tetragonal TiPd in P4/nmm, No. 129; PET-OMat-S (machine-learned potential); wavenumber of the lowest-lying optical phonon at the Brillouin zone centre (negative if imaginary): 113.8 cm-1
trigonal Ba3SSe2 in P-3m1, No. 164; GGA-PBEsol; directionally averaged long-wavelength refractive index: 2.311; Δn (n_e − n_o): -0.002
rhombohedral Ba2GeI6 in R-3m, No. 166; rVV10; second-order elastic constant C13: 10.89 GPa; second-order elastic constant C33: 20.45 GPa; second-order elastic constant C44: 6.96 GPa; ν_VRH: 0.311
beta-BaHfP2O8, biaxial ε_∥ = +0.75%, (0001) plane; GGA-PBEsol; average volume per atom: 15.0 Å^3/atom
tetragonal La5PdSn2 in I4/mmm, No. 139; PET-OMAD-S (machine-learned potential) (remark: doubtful: the cell and its end members may not have kept one structure); alloy formation enthalpy from the Pm-3m parent compounds Pd3Sn and La3Sn: -21.43 meV atom⁻¹
In2Al3Sb4As in R3m; r²SCAN; average volume per atom: 30.3 Å^3/atom
rock-salt strontium monoxide in Fm-3m, No. 225, +1% axial strain along [110] at fixed cross-section; HSE; calculated energy band gap: 4.75 eV; vs measured: unstrained SrO (Fm-3m): band gap 6.0 eV
tetragonal LaIr2P2 in I4/mmm, No. 139, at 6 gigapascals; r2SCAN+SOC; electronic density of states near the Fermi level (within about 0.2 eV): 0.494 states/eV per atom
CaSc2SnO6 in R3; GGA-PBEsol; bulk elastic modulus: 158 GPa
monoclinic MgBi2O4 in C2/m, No. 12; r²SCAN; mean Mg-site bond distance (CN = 6): 2.155 Å
rhombohedral gallium mononitride in R3m, No. 160, biaxial ε_∥ = +1.6%, (0001) plane; GGA-PBEsol (remark: without LO-TO splitting); maximum zone-center phonon frequency (no LO-TO splitting): 690 cm-1; vs measured: unstrained GaN (F-43m): highest zone-centre phonon 552 cm⁻¹
cubic HfMnCoGe in F-43m, No. 216; GGA-PBEsol; wavenumber of the lowest-lying optical phonon at the Brillouin zone centre (negative if imaginary): 187.2 cm-1
hexagonal Co6SiGe2 in P-62m, No. 189; r²SCAN; electronic density of states near the Fermi level (within about 0.2 eV): 0.816 states/eV per atom; degree of spin polarisation around E_F: -69.02 %; maximum local spin moment: 1.359 Bohr magnetons
rhombohedral Si5C3 in R3m, No. 160, [0001] axis strained uniaxially by -1%; GGA-PBEsol; electronic density of states near the Fermi level (within about 0.2 eV): 0.189 states/eV per atom; energy relative to the unstrained structure: 1.365 meV atom⁻¹; σ (uniaxial, tension positive): -2.810 GPa
rutile SnO2 in P42/mnm, +1% biaxial strain in the (100) plane; M08-SO; calculated energy band gap: 6.04 eV; vs measured: unstrained SnO2 (tetragonal, P42/mnm): band gap 3.6 eV
orthorhombic Ca2HgF6 in Immm, No. 71; PET-MAD-S 1.6 (machine-learned potential) (remark: without LO-TO splitting); maximum zone-center phonon frequency (no LO-TO splitting): 373 cm-1